First-principles data

At the r2SCAN+U+rVV10 level, GdGe₁₅NO₄₇Ti₁₆ [P1] shows an E_f of -2.47 eV atom⁻¹.
As measured, CaIrO3 (Cmcm) has a saturation moment per atom of 0.008 μB (polycrystal, 5 K, SQUID magnetometry). At the DFT-r2SCAN level, perovskite CaIrO₃ (remark: the magnetic order is undecided) shows a total magnetic moment per atom of 0.00 Bohr magnetons per atom.
According to r2SCAN+U, Cu₂O (copper oxide) [C2/m] has a total magnetic moment per atom of 0.00 Bohr magnetons per atom.
According to the study of adsorption in HSE06 (starting from r2SCAN's structures), a (110)-oriented surface of Ce₂ThO₆ (cerium thorium oxide) [Immm] has a HSE06 adsorption energy of CO of -0.20 eV.
According to DFT-r2SCAN, WCoP [Pnma] has a total magnetic moment per atom of 0.00 Bohr magnetons per atom.
According to DFT-r2SCAN, the As₃Ba₄Cd₂F₄Mg₂Sb (011) surface [Cmm2] has a surface energy of 0.50 J m⁻².
At the r2SCAN+rVV10 level, VS (vanadium sulfide) [P1] shows a shear modulus μ of 50 GPa and a modulus of elasticity in tension of 127 GPa.
According to r2SCAN+rVV10, laitakarite (Bi₄SSe₂) has a volume per atom of 29.9 Å^3/atom.
According to DFT-r2SCAN, the polar orthorhombic HfO₂ (111) surface [Pca2₁] (remark: may be polar) has a surface energy of 1.65 J m⁻².
At the DFT-HSE06 level, BaGa₄O₇ (barium gallium oxide) [P6₃/m] (carriers: electrons) shows a HSE06 electron effective mass along the lightest direction of 0.32 m_0, a maximum eigenvalue of the electron effective mass tensor at the HSE06 level of 0.35 m_0, an assured HSE06 electron DOS effective mass of 0.32 m_0, an n-type Fermi surface complexity factor Nv*K* from HSE06 of 1, an assured n-type complexity factor calculated with the HSE06 hybrid functional of 1 and a minimum vertical separation between the two lowest conduction bands near the CBM (HSE06) of 0.98 eV.
At the r2SCANh level, ordered In₀.₅Al₁.₅O₃ [R3] shows a total magnetic moment per atom of 0.00 Bohr magnetons per atom.
At the DFT-r2SCAN level, N₂₄Si₇Sn₅Zn₁₂ [C2] shows a volume per atom of 11.5 Å^3/atom.
According to DFT-r2SCAN, MnPd2Zn [I4/mmm] has a largest local moment of 4.10 μ_B, a magnetization of 0.00 T, a Fermi-level spin polarization magnitude of 0.00 % and an energy advantage of parallel spin alignment over the best alternative arrangement of -66 meV per magnetic atom.
At the r2SCAN+U+rVV10 level, BiNi₂O₁₄Re₂Sb [P3] shows a largest local moment of 1.72 μ_B, a magnetization of 0.00 T and an energy advantage of parallel spin alignment over the best alternative arrangement of -2.1 meV per magnetic atom.
At the r2SCAN+rVV10 level, Cr₂ZrTe₄ (chromium zirconium telluride) [Cm] shows a total magnetic moment per atom of 1.12 Bohr magnetons per atom.
At the DFT-r2SCAN level, MgPt₃O₆ (magnesium platinum oxide) [Cmmm] shows a mass per unit volume of 10.46 g/cm^3, a decomposition energy ΔEd (compound minus competing phases) of -42 meV/atom and an atomisation energy per atom of 4.71 eV atom⁻¹.
At the DFT-r2SCAN level, Ca₃La₂O₁₂Te₂ [P2₁/c] shows a theoretical band gap of 4.23 eV.
At the PET-MAD, on structures that it relaxed and DFT didn't level, a (111)-oriented surface of TcGa₂Al intermetallic [P4₂/mnm] (remark: on (111), C next to Al and Tc, H to Tc) shows a co-adsorption energy of neighbouring CH₄ fragments from a machine-learning interatomic potential at its own optimised geometries of -0.24 eV.
According to r2SCAN+rVV10, CF₃₅OP₇S [P3m1] has a theoretical band gap of 5.69 eV.
According to r2SCAN+rVV10, Ba₂₃BiS₅₆Th₇Y [Amm2] has a volume per atom of 28.0 Å^3/atom.
At the DFT-HSE06 level, MgO₆PdTe [P312] shows a volume per atom of 11.2 Å^3/atom.
According to DFT-r2SCAN, ScZr₂V₃N₃ (scandium zirconium vanadium nitride) [Pmmn] has a total magnetic moment per atom of 0.00 Bohr magnetons per atom.
According to DFT-r2SCAN, Al₃CaN₅Si [P2₁] has a total magnetic moment per atom of 0.00 Bohr magnetons per atom.
According to DFT-HSE06, Cs₂KGdH₆ (cesium potassium gadolinium hydride) [Fm3̄m] has a theoretical Eg (direct) of 3.56 eV, a theoretical band gap in the presence of spin-orbit coupling of 3.52 eV, a mass per unit volume of 3.37 g/cm^3 and a decomposition energy ΔEd (compound minus competing phases) of 76 meV/atom.